Calculated properties

| Compound | Symmetry | lab value | Theory | Remark | Atomic volume [Å3/atom] |
|---|---|---|---|---|---|
| YbNi2As2 | No. 69 | - | r²SCAN | - | 15.9 |
| Hf3Fe2In | No. 123 | - | PET-OMat-S (machine-learned potential) | - | 17.7 |
| ScTaN2 | No. 194 | - | PET-MAD-S 1.6 (machine-learned potential) | - | 10.7 |
| Ba3Cu6Si2Ge | C2/m | - | PBEsol | - | 20.9 |
| FeNb2S6 | No. 8 | - | vdW-DF-cx | - | 17.8 |
| Sr4NbSb3O14 | No. 8 | - | SevenNet-l3i5 (machine-learned potential) | - | 14.6 |
| RbEuS2 | No. 166 | volume = 28.12 Å³/atom (293 K, diffraction) | PBEsol | - | 27.7 |
| Ru2PO5 | No. 141 | - | r²SCAN | - | 11.4 |
| TaNbPd12Zn2 | No. 139 | - | PET-MAD-S 1.6 (machine-learned potential) | - | 14.9 |
| TiNbCo2Al2 | No. 6 | - | PET-OMat-S (machine-learned potential) | - | 14.1 |
| ZrTa3W8 | No. 156 | - | PBEsol | - | 17.3 |
| AlPSiS | No. 156 | - | r2SCAN+D3(BJ)-ATM | - | 21.4 |
| K3RbLi4Te4 | No. 107 | - | PBEsol | - | 29.7 |
| Y9Zn2Ga | No. 65 | - | r²SCAN | - | 28.4 |
| LaB2 | No. 191 | - | PBEsol | - | 13.3 |
| Ta3Ti3In2 | No. 107 | - | PBEsol | - | 17.9 |
| Zn2SiO4 | No. 121 | Zn2SiO4 (R-3): volume = 12.42 Å³/atom (diffraction) | MACE-MPA-0 (machine-learned potential) | - | 12.9 |
| chalcopyrite AgGaS2 | - | volume = 21.30 Å³/atom (diffraction) | HSE06 | - | 21.7 |
| Cs2RhF4Cl2 | I4/mmm | - | HSE06 | - | 25.0 |
| alpha-ThCl4 | - | ThCl4 (I41/amd): volume = 26.88 Å³/atom (diffraction) | r²SCAN | - | 27.3 |
| Ta2Co3 | No. 43 | - | r²SCAN | - | 13.1 |
| Ti4SnTe8 | No. 216 | - | r²SCAN | doubtful | 29.3 |
| Mg3Rh2Cu | No. 123 | - | r²SCAN | - | 14.8 |
| LaRu2SiP | No. 42 | - | r²SCAN | - | 17.4 |